Calculated properties

With r2SCAN, we obtain for the (11-1) surface of NiZn3 [Cm] (no spin) a surface energy of 1.48 J/m².
Calculations on Co1 Ga12 Ni23 Sb12 [C2/m] with r2SCAN+rVV10 yield an energy of formation of -0.28 eV per atom.
With an optimally tuned hybrid (PBE-based, with a spin-orbit correction), we obtain for CsScTe2 [I4/mcm] a calculated excess of the least direct gap over the band gap, by the optimally tuned hybrid of 0.00 eV.
With r2SCAN, we obtain for Mg1 O8 Pd6 [Fm-3m] a bulk modulus of 150 GPa.
Calculations on ScAl [Pbam] with r2SCAN yield a density of 3.08 g/cm³, an energy above competing phases of -24 meV/atom, a cohesive energy of 4.29 eV/atom and a states at Fermi level of 0.53 per eV per atom.
With r2SCAN, we obtain for Rh2In2Sn [P21/m] a shear modulus of 53 GPa and a Young's modulus of 140 GPa.
With r2SCAN+rVV10, we obtain for Ba2Sb [I4/mmm] a density of 5.14 g/cm³, an energy above competing phases of 23 meV/atom, a cohesive energy of 3.50 eV/atom and a states at Fermi level of 0.44 per eV per atom. In the lab, Ba2Sb (I4/mmm) shows a density of 5.23 g/cm³ (La2Sb type, X-ray diffraction).
Calculations on N3 Sc1 Ti2 [I4/mmm] with r2SCAN yield a volume of 10.1 Å³ per atom.
With r2SCAN, we obtain for Al2 Si1 Zr3 [C2/c] a mean energy of a set of vacancies of 2.74 eV.
Calculations on monoclinic FeAsO4 [P2_1/c] with r2SCAN yield an overpotential of oxygen evolution of 0.75 V, a free energy of the step from OH to O of 1.98 eV, a free energy of adsorbed OH of 1.65 eV and a distance from 1.6 eV of the free energy of the step from OH to O of 0.38 eV.
With an optimally tuned hybrid with spin-orbit coupling, we obtain for rutile-type ZrO2 a calculated band gap of 5.83 eV. Experimentally, ZrO2 (phase not stated) has a band gap of 5.6 eV (nominal reported gap).
With HSE06, we obtain for As1 Hf1 Na1 O5 [C2/c] a calculated least direct gap of 5.01 eV and a calculated band gap with spin-orbit coupling of 5.01 eV.
Calculations on a (001)-oriented surface of Ge2 La2 Sc1 Ti1 [Immm] with RPBE yield an adsorption energy of N by RPBE of -0.51 eV.
Calculations on Cl6 Mg1 Rb4 [R-3c] with r2SCAN+rVV10 yield a net moment of 0.00 μB per atom.
Calculations on Cs1 La3 Se2 Te1 [P4/nmm] with r2SCAN+rVV10 yield a density of 5.15 g/cm³, a cohesive energy of 4.81 eV/atom and a states at Fermi level of 0.584 per eV per atom.
With HSE06, we obtain for Cs2 Mg1 S4 Si1 [C2/c] a net moment of 0.00 μB per atom.
With HSE06, we obtain for As23 Co7 Mn1 S1 [P1] a calculated band gap of 0.07 eV.
With r2SCAN+rVV10, we obtain for the (312) surface of CuInI2 [I-42d] a surface energy of 0.19 J/m².
Calculations on the (0001) surface of Zr2Ta3Hg2C4 [P-3m1] with r2SCAN yield a work function of 4.44 eV.
Calculations on the (111) surface of CoFe3N4 [P-43m] (slab: large) with r2SCAN yield an adsorption energy of O by r2SCAN of 0.83 eV.
Calculations on Ta4Ir5Ga [P2/m] with r2SCAN yield a density of 18.77 g/cm³, a cohesive energy of 7.62 eV/atom and a states at Fermi level of 0.595 per eV per atom.
Calculations on MoAlB MAB phase [Cmcm] with r2SCAN yield a bulk modulus of 225 GPa. Experimentally, it has a bulk modulus of 232.9 GPa (layered orthorhombic MoAlB, ceramic, 300 K, resonant ultrasound spectroscopy).
Calculations on Ag1 Mg2 Rh1 Sb2 [P2_1/m] with r2SCAN+rVV10 yield a density of 6.80 g/cm³, an energy above competing phases of 92 meV/atom, a cohesive energy of 3.40 eV/atom and a states at Fermi level of 0.34 per eV per atom.
Calculations on BeTiN2 [P3m1] with r2SCANh yield a net moment of 0.00 μB per atom.